Calculated properties

Q: What does PBEsol give for FePt6Ag (P4/mmm)?
A: The volume is 15 Å³ per atom.

Task: estimate the r2SCAN result for HfTiIr4Zn2 (I-4m2).
Answer: volume 15 Å³ per atom

Task: estimate the vdW-DF-cx result for Hg2Zn5Se7 (I-4m2).
Answer: volume 25 Å³ per atom

Task: estimate the MACE-MPA-0 (machine-learned potential) result for CuC2N3 (Pnma) (at 8 GPa).
Answer: volume 11 Å³ per atom

Q: What does r2SCAN give for Ti3GeN2 (P63/mmc) (-2.25% biaxial strain in the (11-20) plane)?
A: The volume is 11 Å³ per atom.

In the lab, unstrained TaCo2 (Fd-3m) shows a volume of 12.59 Å³/atom (diffraction).
Task: estimate the r2SCAN result for TaCo2 (Fd-3m) (-1.5% biaxial strain in the (001) plane) (remark: doubtful).
Answer: volume 13 Å³ per atom

Task: estimate the r2SCAN result for KMg4As3 (R-3m).
Answer: volume 25 Å³ per atom

When NaBaP (P-62m) is measured, the volume is 28.37 Å³/atom (diffraction).
Q: What does PET-OMAD-S (machine-learned potential) give for NaBaP (F-43m)?
A: The volume is 32 Å³ per atom.

Measurements on unstrained Mg2V2O7 (P-1) find a volume of 12.13 Å³/atom (diffraction).
Q: What does HSE06 give for triclinic Mg2V2O7 (+1% uniaxial strain along [010])?
A: The volume is 12 Å³ per atom.

Task: estimate the WC result for SnMoS4 (Pmma) (remark: doubtful: the cell's symmetry or starting geometry may have kept it from a lower structure).
Answer: volume 20 Å³ per atom

Task: estimate the PET-OMAD-S (machine-learned potential) result for ZrNbSi2Sb2 (P4mm).
Answer: volume 19 Å³ per atom

Q: What does PBEsol give for MgHg2Zn3Te6 (Pmm2) (at 2 GPa)?
A: The volume is 30 Å³ per atom.

Q: What does BEEF-vdW give for V3WSi2C6 (P3m1)?
A: The volume is 11 Å³ per atom.

Task: estimate the PET-OMat-S (machine-learned potential) result for BeHg3SeTe3 (Amm2) (at 2 GPa).
Answer: volume 30 Å³ per atom

Q: What does PBEsol give for K5AuCl4 (C2/m)?
A: The volume is 32 Å³ per atom.

Task: estimate the PBEsol result for KAgRuCl6 (P312).
Answer: volume 27 Å³ per atom